AM05 run on Co4Al3Ge (space group P4/mmm) finished: N(E) within ~0.2 eV of E_F = 0.574 states/eV per atom, near-E_F spin polarization = 24.47 %, maximum local spin moment = 0.496 μB
PET-OMAD-S (machine-learned potential) run on GaAl2B2P5 (space group Cm), uniaxially strained by +3% along [010] (remark: without LO-TO splitting) finished: highest optical phonon frequency at Γ = 685 cm^-1
DFT (PBEsol) run on Ba3V2O8 (space group R-3m), -0.75% uniaxial strain along [1-100] finished: cell volume per atom = 15 Å³ per atom [lab value: unstrained Ba3V2O8 (R-3m): volume = 15.88 Å³/atom (diffraction)]
HISS run on TiNa2K2Te4 (space group C222), -1% (100) biaxial strain finished: calculated band gap = 2.4 eV
r2SCAN meta-GGA run on MgSrBa2S4 (space group P2/m) finished: hole conductivity effective mass (directional harmonic mean) = 0.586 mₑ
WC run on Co3NiSi8 (space group Pm-3m) finished: cell volume per atom = 13 Å³ per atom
rVV10 run on Hg3SbAs2P3 (space group P31m) finished: G_VRH = 9.37 GPa, polycrystalline Young's modulus (Hill) = 24.88 GPa, highest zone-center phonon frequency of the computed cell = 380.5 cm^-1, enthalpy of mixing ΔH_mix from the P3m1 end members HgAsP and HgSbP = 3.476 meV per atom, ν_VRH = 0.327
r2SCAN meta-GGA run on Pt3Ti3Ge2C (space group I-4m2) finished: hole conductivity effective mass (directional harmonic mean) = 0.560 mₑ
mBEEF run on InAlSiS (space group Cc) finished: E_form = -0.3 eV per atom
DFT (PBEsol) run on Ba2TlNbO6 (space group Fm-3m) finished: average electron effective mass = 0.33 mₑ
HSEsol run on Ag2CS3 (space group P2_1/m) finished: calculated band gap = 0.6 eV
r2SCAN meta-GGA run on SnGa2In (space group P4/mmm) (remark: doubtful) finished: Fermi velocity averaged over the Fermi surface = 11.67 10⁵ m/s
DFT (PBEsol) run on Hg4SSe2Te (space group P-4m2), constrained to the Cd4SSe2Te lattice (remark: without LO-TO splitting) finished: highest optical phonon frequency at Γ = 232 cm^-1
DFT (PBEsol) run on CuTi3N2 (space group P6_3/mmc), constrained to the Ti3ZnN2 lattice finished: N(E) within ~0.4 eV of E_F = 0.649 states/eV per atom
PET-OMat-S (machine-learned potential) run on Rh2CoAl3 (space group P4/mmm) finished: G_VRH = 98.83 GPa, polycrystalline Young's modulus (Hill) = 251.3 GPa, elastic stiffness constant C11 = 284.9 GPa, elastic stiffness constant C12 = 134.1 GPa, elastic stiffness constant C13 = 127.7 GPa, elastic stiffness constant C33 = 298.9 GPa
PET-MAD-S 1.6 (machine-learned potential) run on TiTaGe (space group Fmmm) finished: G_VRH = 86.71 GPa, polycrystalline Young's modulus (Hill) = 219.2 GPa, ν_VRH = 0.264, longitudinal sound speed in the polycrystalline material = 5.155 km/s, v_t (polycrystal) = 2.920 km/s, Debye temperature derived from elastic moduli = 380.4 K
DFT (PBEsol) run on SnGe7 (space group I-42m) finished: cell volume per atom = 20 Å³ per atom
DFT-LDA run on AgW2 (space group Fmmm) finished: cell volume per atom = 16 Å³ per atom
r2SCAN meta-GGA run on KFr2H3 (space group I4/mmm) finished: E_form = -0.2 eV per atom
DFT (PBEsol) run on AlVTiN (space group P-6m2), constrained to the TiTaAlN lattice finished: phonon-limited in-plane resistivity ρ_ab at 300 K = 43.00 uOhm cm, phonon-limited electrical resistivity ρ_c at 300 K = 84.52 uOhm cm, dimensionless electron–phonon coupling λ_el-ph = 0.466, 300 K electron mean free path = 3.007 nm
r2SCAN+D3(BJ) run on Sc2AsPO6 (space group R3m) finished: lowest optical-branch frequency at the BZ center (negative for an imaginary mode) = 99.46 cm^-1, average ε_∞ = 3.663, directionally averaged long-wavelength refractive index = 1.914, birefringence (n_e − n_o) = -0.127
DFT (PBEsol) run on BaSrZn2O2S2 (space group P3m1) finished: hole conductivity effective mass (directional harmonic mean) = 1.242 mₑ, G_VRH = 28.73 GPa, polycrystalline Young's modulus (Hill) = 75.20 GPa, elastic stiffness constant C11 = 109.1 GPa, elastic stiffness constant C12 = 52.89 GPa
HISS+SOC run on Cu3Si2 (space group C2/m) finished: calculated band gap = 0.0 eV
PET-OMAD-S (machine-learned potential) run on Pb2Cd2SeTe3 (space group R3m) (remark: without LO-TO splitting) finished: highest optical phonon frequency at Γ = 168 cm^-1
HSE06 hybrid DFT run on PdKCsO2 (space group C2/m) finished: cell volume per atom = 19 Å³ per atom
DFT (PBEsol) run on Cu3SbSe4 (space group I-42m) finished: lowest optical-branch frequency at the BZ center (negative for an imaginary mode) = 58.65 cm^-1, κ_l,avg (300 K) = 4.934 W/(m K), κ_L perpendicular to c at 300 K = 5.162 W/(m K), lattice thermal conductivity parallel to c (300 K) = 4.479 W/(m K), orientation-averaged phonon thermal conductivity at 300 K for isotopically pure material = 4.983 W/(m K) [lab value: thermal conductivity = 3 W/(m K), thermal conductivity = 3.11 W/(m K) (300 K, total)]
r2SCAN meta-GGA run on InPd2 (space group R3m) finished: calculated density = 10.57 g/cm3, mean nearest-neighbour distance = 2.719 Å, unit cell dimension a = 3.070 Å, c-axis length = 18.92 Å, ⟨d_NN⟩ (Pd site, 12-fold coordination) = 2.918 Å
HSE03 run on CdInPd3Si (space group R3m) finished: cell volume per atom = 17 Å³ per atom
SevenNet-l3i5 (machine-learned potential) run on Zr2HfN4 (space group Cm) finished: cell volume per atom = 14 Å³ per atom
EV93 run on Mg4GeTe3S2 (space group Cm) finished: average electron effective mass = 0.36 mₑ
BEEF-vdW run on InHf4B2P (space group P-6m2) finished: N(E) within ~0.2 eV of E_F = 0.518 states/eV per atom
LAK run on Li2GaBS4 (space group I-4) finished: calculated direct band gap = 3.713 eV